Calculated properties

Formula  Space group  experiment  Method  Remark  Result
Mo7B2  P-4m2  -  r2SCAN  -  net magnetization 0.0 μB per atom
Pd2VSe6  P-3m1  -  r2SCAN  the magnetic order is undecided  net magnetization 0.1 μB per atom
KLaNiN2  Cmce  -  r2SCAN  -  mean atomic volume 19 Å³ per atom
ZnIn2SiN4  P21/c  -  r2SCAN  -  net magnetization 0.0 μB per atom
BaNdCuO2(BO3)  P4bm  -  HSE06  4f levels left out  theoretical lowest direct bandgap 3.66 eV
Nd2Fe3CoSi4  P4/nmm  -  r2SCAN  4f moments left out; the magnetic order is undecided  maximum local magnetic moment 2.67 μB; spontaneous magnetization 0.56 T; abs(P(EF)) 12 %; energy by which FM order is favored over the best competing order 1 meV per magnetic atom
Sn2Nb2O5  C2/m  -  r2SCAN+rVV10  -  mean atomic volume 17 Å³ per atom
cobalt monocarbide  P63/mmc  -  r2SCAN+rVV10  -  mean atomic volume 8 Å³ per atom
orthorhombic lutetium nickelate  -  ordered moment 1.4 μB (for Ni, the larger of two Ni sites' moments, at 2 K, by neutron diffraction, on a powder)  r2SCAN+U  -  maximum local magnetic moment 1.14 μB; spontaneous magnetization 0.23 T; abs(P(EF)) 100 %; energy by which FM order is favored over the best competing order 30 meV per magnetic atom
Au2TaF3  P21/m  -  r2SCAN  -  E_form -2.0 eV per atom
NaZnAs  P4/nmm  -  r2SCAN  -  density 4.48 g/cm3; E_compound − E_competing phases -94 meV/atom; atomisation energy per atom 2.35 eV per atom
copper molybdate  Cmcm  -  HSE06  -  theoretical VBM–CBM gap 3.7 eV
Rb2K2ZrPo4  P-42c  -  r2SCAN  -  density 4.56 g/cm3; E_compound − E_competing phases -7 meV/atom; atomisation energy per atom 3.01 eV per atom
Sr2Ti2AsF5  P21  -  r2SCAN+U  -  E_form -3.2 eV per atom
R-manganese dioxide  -  formation enthalpy -520.1 kJ/mol (orthorhombic, 298 K)  r2SCAN+U  -  E_form -1.8 eV per atom
Heusler Rh2MnGe  Fm-3m  -  r2SCAN  -  density 10.07 g/cm3; E_compound − E_competing phases -15 meV/atom; atomisation energy per atom 5.08 eV per atom; DOS(EF) 0.28 per eV per atom
Fe7Co10SnGe2  I4/mmm  -  r2SCAN  -  E_form -0.2 eV per atom
Ti2FeGa  Fm-3m  -  r2SCAN  -  bulk elastic modulus 134 GPa
VWCu2  P21/m  -  r2SCAN  the magnetic order is undecided  maximum local magnetic moment 1.05 μB; spontaneous magnetization 0.00 T; abs(P(EF)) 1 %; energy by which FM order is favored over the best competing order -1 meV per magnetic atom
Ti3GaO  Cmcm  -  r2SCAN  -  mean atomic volume 13 Å³ per atom
Y2Cu2O5  Pmmn  -  r2SCAN+U  -  rigidity modulus 51 GPa; E 134 GPa
BaTmCuFeO5  P4mm  -  r2SCAN+U  4f moments left out  net magnetization 0.0 μB per atom
spinel MgAl2Se4  -  -  AFQMC on cohesion (with the RPA's size correction)  -  AFQMC atomization energy per atom 3.92 eV per atom; proportion of the cohesion energy arising from correlation effects 38 %
indium bismuthide  Pnnm  -  r2SCAN+rVV10  -  net magnetization 0.0 μB per atom